Calculated properties

When LiCoO2 (R-3m) is measured, the volume is 8.06 Å³/atom (diffraction). PET-OMat-S (machine-learned potential) gives orthorhombic LiCoO2 (space group Pmmn) a volume of 8 Å³/atom. r²SCAN gives monoclinic CaPb3Te2Br4 (space group Pm) a theoretical band gap of 2.4 eV. PBEsol predicts that orthorhombic W2Nb (space group Cmmm) (at the lattice parameters of W2Re) has a lowest optical phonon at the zone centre (negative if imaginary) of 131.9 cm⁻¹. MACE-MPA-0 (machine-learned potential) gives HfInSe (space group P4/nmm) an elastic constant C44 of 45.32 GPa and a Poisson's ratio (Hill average) of 0.364.